Lattice constant c, by material and method

shandite-type Co3In2S2. Calculations give 13.38 Å with DFT-PBEsol. Experiment gives 13.656 Å (powder XRD), 13.666 Å (diffraction), 13.665 Å (295 K, powder neutron diffraction) and 13.652 Å (298 K, neutron powder diffraction).

FePb2C6N6 (P-3). Calculations give 5.27 Å with r2SCAN+rVV10. Experiment gives 5.453 Å (Rietveld refinement of X-ray and neutron powder diffraction).

TbAl2Si2 (P-3m1). Calculations give 6.553 Å with DFT-PBEsol. Measurements give 6.596 Å (powder, X-ray diffraction).

Mn3WO6 (R3). Calculations give 14.01 Å with DFT-PBEsol, 14.1 Å with DFT-HSE06 and 14.03 Å with DFT-r2SCAN. Measurements give 14.059 Å (Ni3TeO6-type, 290 K, hexagonal setting, combined synchrotron X-ray and neutron powder Rietveld refinement).

EuZn2Ge2 (I4/mmm). Calculations give 10.94 Å with DFT-PBE. In the lab it is 10.589 Å (single crystal, single-crystal X-ray diffraction).

Tl3BO3 (P63/m). Calculations give 3.732 Å with DFT-r2SCAN. Measurements give 3.775 Å (diffraction).

RbAmCO5 (P63/mmc). Calculations give 10.75 Å with DFT-PBEsol. Measurements give 10.46 Å.

Nb5Te4 (I4/m). Calculations give 3.707 Å with DFT-r2SCAN and 3.628 Å with DFT-PBEsol. Measurements give 3.719 Å (Ti5Te4 type) and 3.719 Å (diffraction).

BaLa2ZnS5 (I4/mcm). Calculations give 13.68 Å with DFT-r2SCAN and 13.51 Å with DFT-PBEsol. Measurements give 13.671 Å (tetragonal).

Ho8CoIn3 (P63mc). Calculations give 6.983 Å with DFT-PBE. Experiment gives 6.903 Å (X-ray powder diffraction).

Na2SO3 (P-3). Calculations give 6.141 Å with PBE0, 6.04 Å with r2SCANh, 6.053 Å with DFT-r2SCAN, 6.459 Å with RPBE, 5.91 Å with DFT (LDA), 6.15 Å with DFT-HSE06, 6.093 Å with rev-vdW-DF2 and 6.109 Å with DFT-PBEsol. Experiment gives 6.14 Å (G3_2) and 6.152 Å (hexagonal).

alpha-FeSi2. Calculations give 5.106 Å with DFT-r2SCAN, 5.107 Å with DFT-PBEsol and 5.139 Å with DFT-PBE. Experiment gives 5.136 Å (α).